DFT results

crystal, symmetry, system, functional, volume [Å³/atom], observed
β-strontium disilicide, -, -, PET-MAD-S 1.6 (machine-learned potential), 23, volume 22.63 Å³/atom (diffraction)
Co3HgC, Pm-3m, -, MACE-MPA-0 (machine-learned potential), 11, -
RuNiCuAl, P4mm, +1% uniaxial strain along [001], WC, 12, -
CuInCl4, Cmmm, at 6 GPa, SCAN, 20, -
cooperite (platinum(II) sulfide), -, -, PET-OMAD-S (machine-learned potential), 18, volume 18.36 Å³/atom (diffraction)
BaMgCd4Sb4, P2/m, -, r2SCAN, 30, -
InSbSe2Te, R3m, +2% biaxial strain in the (0001) plane, MACE-MPA-0+D3(BJ) (machine-learned potential), 28, -
ScCo2Ge2, Pbcm, -, PBE, 14, -
TlMn3VO6, Cm, -, PBE+U, 14, -
SiCO4, C2, -, SevenNet-l3i5 (machine-learned potential), 14, -
BiSbTe3, R3m, -, LDA, 32, -
Ag, Im-3m, -, PBEsol, 17, Ag (Fm-3m): volume 16.87 Å³/atom (diffraction)